## YScO3 (space group Pnma), -3% uniaxial strain along [001]
LAK results
onset energy of strong light absorption (abs. coeff. 10/μm): 5.635 eV
reflectivity R(λ = 589 nm): 12.36 %
index of refraction at 589 nm: 2.084
extinction coefficient k at 589 nm: 0.000
index of refraction at 193 nm: 2.869
extinction coefficient k at 193 nm: 0.811

## BaAgPTe4 (space group I-4)
PBEsol results
remark: doubtful: it relaxed to a cell whose proportions differ from the given one's by over 8%
onset energy of strong light absorption (abs. coeff. 10/μm): 0.899 eV
reflectivity R(λ = 589 nm): 33.81 %
index of refraction at 589 nm: 3.599
extinction coefficient k at 589 nm: 0.773
index of refraction at 193 nm: 1.431
extinction coefficient k at 193 nm: 1.787

## rhombohedral LuSiO (space group R-3m)
LDA results
onset energy of strong light absorption (abs. coeff. 10/μm): 1.754 eV
reflectivity R(λ = 589 nm): 39.33 %
index of refraction at 589 nm: 4.078
extinction coefficient k at 589 nm: 1.049
index of refraction at 193 nm: 1.355
extinction coefficient k at 193 nm: 1.880

## tetragonal ZrBi2Ag2O4Se2 (space group I4/mmm), (001) plane strained biaxially by -0.75%
HSE06 results
onset energy of strong light absorption (abs. coeff. 10/μm): 2.191 eV
reflectivity R(λ = 589 nm): 34.29 %
index of refraction at 589 nm: 3.812
index of refraction at 193 nm: 1.830
extinction coefficient k at 193 nm: 2.015

## monoclinic PbS3 (space group P21/m), pressurized to 1.5 GPa
QSGW results
remark: doubtful
onset energy of strong light absorption (abs. coeff. 10/μm): 1.461 eV
reflectivity R(λ = 589 nm): 42.04 %
index of refraction at 589 nm: 3.909
extinction coefficient k at 589 nm: 1.697
index of refraction at 193 nm: 1.734
extinction coefficient k at 193 nm: 1.775

## monoclinic TiLi2Na2S2O2 (space group C2/m)
mBJ results
onset energy of strong light absorption (abs. coeff. 10/μm): 2.445 eV
reflectivity R(λ = 589 nm): 17.25 %
index of refraction at 589 nm: 2.394
extinction coefficient k at 589 nm: 0.232
index of refraction at 193 nm: 1.735
extinction coefficient k at 193 nm: 0.361

## tetragonal ordered Ga0.8Al0.2P (space group I-4m2), pressurized to 3 GPa
HSE06 results
onset energy of strong light absorption (abs. coeff. 10/μm): 3.682 eV
reflectivity R(λ = 589 nm): 26.32 %
index of refraction at 589 nm: 3.107
extinction coefficient k at 589 nm: 0.000
extinction coefficient k at 193 nm: 3.038

## cubic RbTl2AsF6 (space group Fm-3m), using the Cs2RbAsF6 cell parameters
PBEsol results
onset energy of strong light absorption (abs. coeff. 10/μm): 5.117 eV
reflectivity R(λ = 589 nm): 9.576 %
index of refraction at 589 nm: 1.896
extinction coefficient k at 589 nm: 0.000
index of refraction at 193 nm: 1.598
extinction coefficient k at 193 nm: 1.060

## tetragonal Ta2ZnO6 (space group P42/mnm)
HSE06 results
onset energy of strong light absorption (abs. coeff. 10/μm): 4.938 eV
reflectivity R(λ = 589 nm): 14.33 %
index of refraction at 589 nm: 2.218
extinction coefficient k at 589 nm: 0.000
index of refraction at 193 nm: 2.559
extinction coefficient k at 193 nm: 1.403

## monoclinic AlGa4In3N8 (space group Pm)
TASK results
onset energy of strong light absorption (abs. coeff. 10/μm): 3.596 eV
reflectivity R(λ = 589 nm): 17.75 %
index of refraction at 589 nm: 2.443
extinction coefficient k at 589 nm: 0.162
index of refraction at 193 nm: 2.427
extinction coefficient k at 193 nm: 0.963

## orthorhombic SrB2O4 (space group Cccm)
SCAN results
onset energy of strong light absorption (abs. coeff. 10/μm): 8.641 eV
reflectivity R(λ = 589 nm): 6.465 %
index of refraction at 589 nm: 1.682
extinction coefficient k at 589 nm: 0.000
index of refraction at 193 nm: 1.835
extinction coefficient k at 193 nm: 0.051
experimental value: SrB2O4 (Pbcn): refractive index = 1.65 (powder, at 589 nm, middle principal value, grain immersion)

## rhombohedral Zr2PtS3Se3 (space group R3)
HSE06+D3(BJ) results
onset energy of strong light absorption (abs. coeff. 10/μm): 1.926 eV
reflectivity R(λ = 589 nm): 43.32 %
index of refraction at 589 nm: 4.450
extinction coefficient k at 589 nm: 1.303
index of refraction at 193 nm: 1.925
extinction coefficient k at 193 nm: 1.806

## triclinic Te2O3F2 (space group P-1)
OFR2 results
onset energy of strong light absorption (abs. coeff. 10/μm): 3.751 eV
reflectivity R(λ = 589 nm): 15.36 %
index of refraction at 589 nm: 2.289
extinction coefficient k at 589 nm: 0.000
index of refraction at 193 nm: 2.117
extinction coefficient k at 193 nm: 1.190

## orthorhombic CrCaO4 (space group Imma)
r2SCANh results
onset energy of strong light absorption (abs. coeff. 10/μm): 3.706 eV
reflectivity R(λ = 589 nm): 14.08 %
index of refraction at 589 nm: 2.201
extinction coefficient k at 589 nm: 0.000
index of refraction at 193 nm: 1.741
extinction coefficient k at 193 nm: 1.114

## trigonal Zn5HgS5Se (space group P3m1)
TASK results
onset energy of strong light absorption (abs. coeff. 10/μm): 3.907 eV
reflectivity R(λ = 589 nm): 17.08 %
index of refraction at 589 nm: 2.409
extinction coefficient k at 589 nm: 0.004
index of refraction at 193 nm: 2.747
extinction coefficient k at 193 nm: 1.121

## tetragonal Cu2BeGeS4 (space group I-4), biaxially strained by -1.5% in the (001) plane, cell otherwise fixed
r2SCAN results
onset energy of strong light absorption (abs. coeff. 10/μm): 2.110 eV
reflectivity R(λ = 589 nm): 32.62 %
index of refraction at 589 nm: 3.602
extinction coefficient k at 589 nm: 0.450
index of refraction at 193 nm: 2.284
extinction coefficient k at 193 nm: 1.480